At the SCAN level, monazite-type strontium selenate shows a volume of 14.4 Å^3/atom. Measurements on SrSeO4 (P21/c) find a volume of 14.52 Å³/atom (diffraction). According to r²SCAN+D3, hexagonal Pb₅(PO₄)₃Cl (lead chlorophosphate) in P6₃/m, hexagonal has a volume of 14.9 Å^3/atom. Experimentally, it has a volume of 15.14 Å³/atom (diffraction). According to r2SCAN meta-GGA, anatase TiO2 in I41/amd has a volume of 11.4 Å^3/atom. When TiO2 (I41/amd) is measured, the volume is 11.35 Å³/atom (298 K, diffraction). According to HSE06 hybrid DFT, tetragonal ZrAu₂ in I4/mmm, tetragonal has a volume of 18.6 Å^3/atom. According to optB88-vdW, chalcopyrite-type zinc silicon phosphide has a volume of 19.3 Å^3/atom. At the r2SCAN meta-GGA level, rhombohedral antimony telluride shows a volume of 34.7 Å^3/atom. In experiments on it, the volume is 31.97 Å³/atom (302 K, diffraction). At the vdW-DF-cx level, orthorhombic CdSb (cadmium antimonide) in Pbca, orthorhombic shows a volume of 28.6 Å^3/atom. In experiments on it, the volume is 28.46 Å³/atom (diffraction). According to RPBE, hexagonal CrH in P63/mmc has a volume of 6.8 Å^3/atom. According to r²SCAN+rVV10, antifluorite rubidium sulfide has a volume of 38.1 Å^3/atom. Experiment gives it a volume of 37.31 Å³/atom (diffraction). At the B3LYP level, hexagonal Zr₅Pb₃ in P6₃/mcm, hexagonal shows a volume of 24.2 Å^3/atom. As measured, Zr5Pb3 (P63/mcm) has a volume of 23.04 Å³/atom (diffraction). At the optB86b-vdW level, monoclinic CrS (chromium(II) sulfide) in C2/c, monoclinic shows a volume of 14.8 Å^3/atom. Experiment gives CrS (P63/mmc) a volume of 14.81 Å³/atom (diffraction). According to OFR2, 1T-titanium ditelluride has a volume of 26.8 Å^3/atom. Experiment gives it a volume of 26.76 Å³/atom (diffraction). According to HSE06+D3, Td-tungsten ditelluride has a volume of 23.7 Å^3/atom. According to r2SCAN meta-GGA, chalcopyrite silver aluminum selenide has a volume of 24.6 Å^3/atom. Experimentally, AgAlSe2 (I-42d) has a volume of 23.83 Å³/atom (diffraction). According to rev-vdW-DF2, cubic rubidium hexabromostannate has a volume of 33.5 Å^3/atom. At the rev-vdW-DF2 level, MnP-type nickel monosilicide shows a volume of 12.1 Å^3/atom. Measurements on it find a volume of 12.15 Å³/atom (diffraction). At the DFT (PBE) level, NiAs-type nickel(II) sulfide shows a volume of 13.4 Å^3/atom. Experiment gives NiS (P63/mmc) a volume of 13.71 Å³/atom (300 K, diffraction). According to DFT-LDA, CdSiP2 in I-42d has a volume of 20.4 Å^3/atom. According to B3LYP, CaC2-type barium peroxide has a volume of 17.2 Å^3/atom. As measured, it has a volume of 16.33 Å³/atom (diffraction). According to DFT (PBE), orthorhombic K₄Nb₆O₁₇ (tetrapotassium hexaniobate) in Pna2₁, orthorhombic has a volume of 16.1 Å^3/atom. When it is measured, the volume is 15.55 Å³/atom (diffraction). According to r²SCAN+D3, alpha-NaVO3 in C2/c has a volume of 13.5 Å^3/atom. When NaVO3 (Cc) is measured, the volume is 13.74 Å³/atom (diffraction). According to DFT (PBEsol), orthorhombic SrGa₂S₄ (strontium thiogallate) in Fddd, orthorhombic has a volume of 22.9 Å^3/atom. At the RPBE level, orthorhombic tantalum(V) nitride shows a volume of 13.2 Å^3/atom. Experiment gives Ta3N5 (Cmcm) a volume of 12.82 Å³/atom (diffraction). At the revTPSS level, orthorhombic silicon disulfide in Ibam, orthorhombic (remark: it relaxed far from the starting structure) shows a volume of 39.6 Å^3/atom. As measured, SiS2 (Ibam) has a volume of 24.65 Å³/atom (diffraction). At the OFR2 level, MAX-phase Ti₂AlN shows a volume of 12.9 Å^3/atom. According to optB86b-vdW, D03 triiron aluminide has a volume of 11.6 Å^3/atom. At the optB88-vdW level, Ba5(BO3)3F in Pnma shows a volume of 16.1 Å^3/atom. When Ba5(BO3)3F (Pnma) is measured, the volume is 16.12 Å³/atom (293 K, diffraction). According to r²SCAN+U, trigonal Ba₃NiTa₂O₉ (barium nickel tantalate) in P3̄m1, trigonal has a volume of 13.6 Å^3/atom. In the lab, Ba3NiTa2O9 (P-3m1) shows a volume of 13.53 Å³/atom (diffraction). According to RPBE, monoclinic BaCuB₂O₅ in C2, monoclinic has a volume of 14.4 Å^3/atom. In the lab, it shows a volume of 13.04 Å³/atom (diffraction). According to r²SCAN+D4, orthorhombic YCu₂ in Imma, orthorhombic has a volume of 17.4 Å^3/atom. As measured, it has a volume of 18.07 Å³/atom (diffraction). At the revPBE level, double perovskite barium nickel tungstate shows a volume of 13.8 Å^3/atom. In the lab, it shows a volume of 13.11 Å³/atom (diffraction). According to rVV10, body-centered orthorhombic beryllium hydride has a volume of 7.9 Å^3/atom. Experimentally, it has a volume of 8.09 Å³/atom (diffraction).